Computed values

KLiO in No. 194 by PBE → density 2.402 g/cm³, mean distance to the nearest neighbour 2.291 Å, lattice constant a 3.464 Å, lattice constant c 8.255 Å, mean distance from the K site to its 12 nearest neighbours 2.874 Å
BaHfO6RuSr in No. 216 by PBE → density 7.362 g/cm³, mean distance to the nearest neighbour 2.188 Å, lattice constant a 8.152 Å, mean distance from the Ru site to its 6 nearest neighbours 2.006 Å
ordered ZnSe0.75Te0.25 in No. 156 by r²SCAN → density 5.375 g/cm³, mean distance to the nearest neighbour 2.475 Å, lattice constant a 4.082 Å, lattice constant c 13.40 Å, mean distance from the Zn site to its 4 nearest neighbours 2.506 Å
tetragonal strontium zirconate by PBE → density 5.303 g/cm³, mean distance to the nearest neighbour 2.210 Å, lattice constant a 5.815 Å, lattice constant c 8.403 Å, shortest distance from Zr to another atom 2.101 Å [measured: density 5.3 g/cm³ (tetragonal perovskite, 1173 K, theoretical density), a = 5.85, c = 8.295 Å (tetragonal, high-temperature form, above 900 C)]
AgH2AlCO5 in No. 74 by LDA → density 4.019 g/cm³, mean distance to the nearest neighbour 1.338 Å, lattice constant a 5.666 Å, lattice constant b 6.644 Å, lattice constant c 10.05 Å, mean distance from the Ag site to its 6 nearest neighbours 2.414 Å
Ag6AuCoIn4 in No. 8 by PBEsol → density 10.67 g/cm³, mean distance to the nearest neighbour 2.811 Å, lattice constant a 10.06 Å, lattice constant b 9.551 Å, lattice constant c 5.078 Å, β of the conventional cell 119.7 °
ordered Al0.25In0.75N in No. 44 by PBE+D3(BJ) → density 6.291 g/cm³, mean distance to the nearest neighbour 2.007 Å, lattice constant a 3.336 Å, lattice constant b 10.81 Å, lattice constant c 6.257 Å, mean distance from the In site to its 3 nearest neighbours 2.139 Å
hematite (ferric oxide), no spin by r²SCAN → density 6.221 g/cm³ [measured: Fe2O3 (hematite, R-3c): density 5.2 g/cm³ (298 K)]
CCu3Hg in No. 221, -2.4% biaxial strain in the (001) plane by PBE → density 10.69 g/cm³, mean distance to the nearest neighbour 2.136 Å, shortest distance from Cu to its first shell of neighbours 1.956 Å, longest distance from Cu to its first shell of neighbours 2.046 Å, strain normal to the (001) plane 2.071 %
LaLuO8Ta2 in No. 3 by PBEsol → density 8.828 g/cm³, mean distance to the nearest neighbour 1.987 Å, lattice constant a 5.153 Å, lattice constant b 5.534 Å, lattice constant c 5.338 Å, β of the conventional cell 96.68 °
AgNi in No. 221 by PBEsol → density 10.27 g/cm³, mean distance to the nearest neighbour 2.596 Å, lattice constant a 2.997 Å, shortest distance from Ag to another atom 2.596 Å
TaS2 (tantalum disulfide) in No. 186 by PBE+D3(BJ) → density 7.282 g/cm³, mean distance to the nearest neighbour 2.466 Å, lattice constant a 3.302 Å, lattice constant c 23.68 Å, mean distance from the S site to its 3 nearest neighbours 2.467 Å [measured: TaS2 (hexagonal, P63/mmc): density 6.86 g/cm³]
Co4NbW in No. 216, -3% uniaxial strain along [001] by PBEsol → density 12.04 g/cm³, mean distance to the nearest neighbour 2.422 Å, shortest distance from Co to its first shell of neighbours 2.299 Å, longest distance from Co to its first shell of neighbours 2.354 Å, mean transverse strain 1.003 %
BeCGeTe in No. 160 by rev-vdW-DF2 → density 5.488 g/cm³, mean distance to the nearest neighbour 2.031 Å, lattice constant a 3.148 Å, lattice constant c 23.40 Å, mean distance from the Ge site to its first shell of neighbours 1.915 Å
Ta in Im-3m by PBEsol → density 17.00 g/cm³, lattice constant a 3.282 Å [measured: density 16.654 g/cm³ (at STP), a = 3.303 Å (bcc, 85 K, powder X-ray diffraction)]
Cu2O2Pb in No. 15 by PBE (remark: doubtful) → density 7.810 g/cm³, lattice constant c 6.094 Å [measured: a = 8.223, b = 8.289, c = 6.015 Å (diffraction, on the paper's own axes)]